Simulation summary

Crystal	Space group	Case	Theory	Remark	Incompressibility [GPa]	lab value
trigonal ordered Na0.5Li2.5As	P3m1, trigonal	-	PBEsol	-	33	-
orthorhombic Sr2ZrTiO6	Amm2, orthorhombic	started as Amm2	r2SCAN	-	143	-
tetragonal SnSi2Ge3	I-4m2, tetragonal	-	GFN1-xTB (tight binding)	-	73	-
rhombohedral Ca4ZnO5	R-3m, rhombohedral	-	rigid-ion Morse (force field)	-	126	-
rhombohedral Hf2Nb2C3N	R3m, rhombohedral	-	PET-MAD-S 1.6 (machine-learned potential)	-	249	-
Au10InBi	C2	-	PET-OMat-S (machine-learned potential)	-	110	-
trigonal Au3Cu5Sn8	P-3m1, trigonal	-	SevenNet-0 (machine-learned potential)	-	76	-
GaB3N2P2	Amm2	-	PET-MAD-S 1.6 (machine-learned potential)	-	170	-
rhombohedral SnCdSeTe	R3m, rhombohedral	-	PET-OMAD-S (machine-learned potential)	-	52	-
alpha-gallium trifluoride	-	-	r2SCAN	-	49	bulk modulus = 28 GPa (powder, angle-dispersive X-ray diffraction up to 10 GPa)
hexagonal TiTa2CN2	P-6m2, hexagonal	-	PET-OMat-S (machine-learned potential)	-	283	-
tetragonal La2Pd2Bi	P4/mbm, tetragonal	-	PBEsol	-	81	-
trigonal Hf3W3Al2C4	P3m1, trigonal	-	PET-OMat-S (machine-learned potential)	-	198	-
hexagonal Hf3Si3N8	P-6, hexagonal	-	PBE	-	159	-
tetragonal WAg3	I4/mmm, tetragonal	-	EAM (force field)	doubtful: it relaxed to a cell whose proportions differ from the given one's by over 8%	126	-
HNiS2	Cmcm	-	PET-OMat-S (machine-learned potential)	-	75	-
tetragonal NbAg	P4/mmm, tetragonal	-	PBEsol	-	166	-
trigonal Ga3PAs2	P3m1, trigonal	-	PET-OMat-S (machine-learned potential)	-	64	-
Sc3In2N5	I4/mmm	-	PBE	-	181	-
GeSi7C8	P3m1	-	GFN1-xTB (tight binding)	-	200	-
orthorhombic Mg3SeTe2	Imm2, orthorhombic	-	PBEsol	-	40	-
monoclinic TiV2NbO8	Pm, monoclinic	-	PET-OMat-S (machine-learned potential)	doubtful: it relaxed to a cell whose proportions differ from the given one's by over 8%	98	-
monoclinic ScVCl8	P2, monoclinic	-	PBE+D3(BJ)	-	14	-
rhombohedral ordered Mg0.2Cd0.8S	R3m, rhombohedral	-	MACE-MPA-0 (machine-learned potential)	-	52	-
hexagonal-diamond Ge	P63/mmc	-	GFN1-xTB (tight binding)	-	70	Ge (diamond cubic, Fd-3m): bulk modulus = 77 GPa
tetragonal Pt2NCl	P-4m2, tetragonal	-	LDA	-	164	-
rhombohedral Ti2CSi	R-3m, rhombohedral	-	PET-OMat-S (machine-learned potential)	-	158	-
trigonal InBSb2	P3m1, trigonal	-	PET-OMat-S (machine-learned potential)	-	45	-
hexagonal Cs3NbAl2Si3	P-62m, hexagonal	-	PET-OMat-S (machine-learned potential)	-	30	-
zinc blende hafnium monocarbide	F-43m, cubic	-	PET-OMat-S (machine-learned potential)	-	153	HfC (B1 NaCl, Fm-3m): bulk modulus = 242 GPa (298 K)
cubic MgIn3	Pm-3m, cubic	-	MACE-MPA-0 (machine-learned potential)	-	37	-
Al5N2Sb2As	C2	-	PET-MAD-S 1.6 (machine-learned potential)	-	89	-